Q: What does r2SCAN give for MgMnAl₂O₆ (magnesium manganese aluminum oxide) (#146)?
A: The compression modulus is 226 GPa.

Q: What does r2SCAN give for Hf₄SnB₄S (#187)?
A: The compression modulus is 183 GPa.

As measured, BAsO4 (I-4) has a bulk modulus of 49 GPa (powder, high-pressure X-ray diffraction).
Task: estimate the r2SCAN result for cristobalite-type boron arsenate (#82).
Answer: compression modulus 58 GPa

Task: estimate the r2SCAN result for BaAgSn intermetallic (#194).
Answer: compression modulus 37 GPa

Task: estimate the r2SCAN result for YCoIr2B2 (Cmmm) (no spin).
Answer: compression modulus 249 GPa

Task: estimate the r2SCAN result for CuPdO₂ (copper palladium oxide) (#53).
Answer: compression modulus 174 GPa

Q: What does r2SCAN give for Ca₂MnCo₃Si₄ (calcium manganese cobalt silicide) (#21)?
A: The compression modulus is 110 GPa.

Q: What does r2SCAN give for LiTiIrPd intermetallic (#216)?
A: The compression modulus is 170 GPa.

Task: estimate the r2SCAN+rVV10 result for TlAgCdSe₂ (thallium silver cadmium selenide) (#11).
Answer: compression modulus 39 GPa

Q: What does r2SCAN give for KPt3AlO8 (R-3m)?
A: The compression modulus is 53 GPa.

Q: What does r2SCAN give for ZrCuGe (zirconium copper germanide) (#62)?
A: The compression modulus is 146 GPa.

Q: What does r2SCAN+rVV10 give for potassium triborate (#1) (spin-unpolarized)?
A: The compression modulus is 79 GPa.

Task: estimate the r2SCAN result for Y2B7C (Pmc21).
Answer: compression modulus 197 GPa

Q: What does r2SCAN+rVV10 give for NaScRhAs (sodium scandium rhodium arsenide) (#216)?
A: The compression modulus is 111 GPa.

Q: What does r2SCAN+rVV10 give for KAuO2 (Pmmm)?
A: The compression modulus is 63 GPa.

Q: What does r2SCAN+U give for AlCr₂VO₆ (aluminum chromium vanadium oxide) (#146)?
A: The compression modulus is 236 GPa.